Calculated properties

Calculations on Au2In2Sb in P3m1, no. 156 (external pressure of 1 GPa) with DFT (r2SCAN) yield a volume of 24.2 Å³ per atom.
With PET-OMat-S (machine-learned potential), we obtain for ZnCd3Te4 in Pm-3m a volume of 27.8 Å³ per atom.
With DFT (r2SCAN), we obtain for PtCuAl in Imma a volume of 13.4 Å³ per atom.
Calculations on MnCo2Ga3 in P4/mmm, no. 123 with DFT-PBEsol yield a lattice constant a of 2.775 Å, a lattice constant c of 9.261 Å, a density of 8.896 g/cm³, a mean distance to the nearest neighbour of 2.477 Å, a shortest distance from Ga to its first shell of neighbours of 2.454 Å and a longest distance from Ga to its first shell of neighbours of 2.964 Å.
Calculations on BaEr2PdO5 in Immm with PBEsol+SOC yield a net magnetic moment of 0.49 μB per atom.
Calculations on Ti3SbO2 in P-3m1, no. 164 with r²SCAN+rVV10 yield a formation energy of -1.76 eV per atom.
Calculations on Pd2CoIn in P4/mmm, no. 123 with WC yield a density of states within about 0.2 eV of the Fermi level of 1.101 states/eV per atom, a mean Fermi velocity of 2.098 10⁵ m/s, a spin polarisation near the Fermi level of -81.06 % and a largest spin moment on one atom of 1.792 μB.
Calculations on SrB2PbS6 in R-3, no. 148 with BEEF-vdW yield a formation energy of -0.70 eV per atom.
With r²SCAN-L, we obtain for TaNbCo4Mo2 in P-4m2, no. 115 a calculated band gap of 0.00 eV.
With PBEsol+D3(BJ), we obtain for YPdSb2 in P4/nmm, no. 129 a volume of 21.5 Å³ per atom.
With DFT-PBEsol, we obtain for Ag12Ga3Sn in P4/mmm a calculated band gap of 0.00 eV.
With DFT-PBEsol, we obtain for Ta2W2Co in I4/mmm, no. 139 (remark: not the ground state) a net magnetic moment of 0.14 μB per atom.
With hybrid DFT (HSE06), we obtain for MgCoNi3O8 in R-3m, no. 166 ((11-20) biaxial strain, ε = +1.5%) a volume of 10.2 Å³ per atom.
With PET-OMAD-S (machine-learned potential), we obtain for Cu2ZnCdGa2S6 in P1 (-1.2% biaxial strain in the (001) plane) an energy relative to the unstrained cell of 2.578 meV/atom and a mean in-plane stress, positive in tension of -1.804 GPa.
With r²SCAN+D3(BJ), we obtain for C9H7N3OS in P-1, no. 2 a volume of 10.4 Å³ per atom. In the lab, C9H7N3OS (P-1) shows a volume of 10.97 Å³/atom (298 K, diffraction).
With AM05, we obtain for Cr3Al in Pm-3n, no. 223 a calculated band gap of 0.00 eV.
With r²SCAN+rVV10, we obtain for MnVSe3 in P21/m (remark: doubtful: the gap is so narrow that the bands may be crossed or inverted) a calculated band gap of 0.03 eV.
Calculations on MnTaSe3 in P2_1/m, no. 11 with PBEsol+DMFT yield a largest lasting moment of a d shell in the paramagnet of 3.797 μB and a largest instantaneous moment of a d shell of 3.931 μB.
With hybrid DFT (HSE06), we obtain for Al2IrCrO8 in Cmmm a net magnetic moment of 0.25 μB per atom.
Calculations on Pb3MgSe4 in R-3m, no. 166 (-0.75% strain applied along the [1-100] axis) with hybrid DFT (HSE06) yield a calculated smallest direct gap of 0.943 eV.
With r²SCAN+D3(BJ), we obtain for SiI3F in Pnma, no. 62 (external pressure of 4.5 GPa) a calculated band gap of 3.17 eV.
Calculations on Mo4Au3O12 in Im-3 (+2% biaxial strain in the (001) plane) with PET-OMat-S (machine-learned potential) yield a volume of 12.8 Å³ per atom.
With hybrid DFT (HSE06), we obtain for Mn2Rh3Ge in P6_3/mmc, no. 194 (keeping the Mn2Co3Ge lattice) a calculated band gap of 0.00 eV.
With WC, we obtain for Pb2HgTe2Cl2 in C2/m, no. 12 (remark: doubtful) a hole mass (harmonic mean over directions) of 1.683 m_e.